Simulation summary

triclinic ordered Sb2Se0.75S2.25 in P-1
functional: HSE06+D3
computed band gap: 1.63 eV

GaAl3O6 in R3
functional: G0W0 with spin-orbit coupling
computed band gap: 8.12 eV
measured: GaAl3O6 (alloy, R-3c): band gap 7.88 eV (film, XPS energy-loss onset)

ZnBe4Se5 in P21
functional: r2SCAN+rVV10
computed band gap: 3.53 eV

rhombohedral NiPt2 in R-3m
functional: r²SCAN
computed band gap: 0.00 eV

orthorhombic Sr5Bi2O2 in Pbam
functional: G0W0 with spin-orbit coupling
computed band gap: 1.54 eV

MgAl2O4 spinel in Fd-3m
functional: r²SCAN
computed band gap: 6.20 eV

Mn11ScGe11O33(BO3) in P1
functional: r2SCANh
computed band gap: 2.34 eV

rock-salt NaF
functional: r²SCAN
computed band gap: 7.39 eV
measured: band gap 11.6 eV (NaCl structure)

monoclinic Mg7Ga8SnSe12S8 in Pc
functional: HSE06+D3
computed band gap: 0.74 eV

monoclinic ScInAl2O6 in P21/m
functional: HSE06
computed band gap: 5.01 eV

cubic Mg4Al6O12Te in I-43m
functional: HSEsol
computed band gap: 4.44 eV

triclinic PbSc7In7TiF48 in P1
functional: r2SCAN0
computed band gap: 4.61 eV

orthorhombic Lu2Mg3O6 in Cmc21
functional: HSE06
computed band gap: 5.72 eV

monoclinic ordered Sr0.5Ca0.5O2H in P2/m, start: r²SCAN
functional: GW (G₀W₀@r2SCAN)
computed band gap: 6.13 eV

monoclinic LaAlBr6 in C2/c
functional: HSE06
computed band gap: 4.62 eV

orthorhombic MgS in Pnma
functional: HSE06
computed band gap: 4.31 eV